First-principles data

BaMn2As2 in I4/mmm | BEEF-vdW | longitudinal sound speed: 3.77 km s⁻¹ | transverse acoustic velocity: 2.21 km s⁻¹ | θD: 253 K [lab value: Debye temperature = 246 K (tetragonal ThCr2Si2-type, calorimetric, low-temperature heat capacity)]
L21 Ni₂NbSn | BEEF-vdW | longitudinal sound speed: 4.89 km s⁻¹ | transverse acoustic velocity: 2.05 km s⁻¹ | θD: 267 K [lab value: Debye temperature = 208 K (calorimetric, low-temperature specific heat)]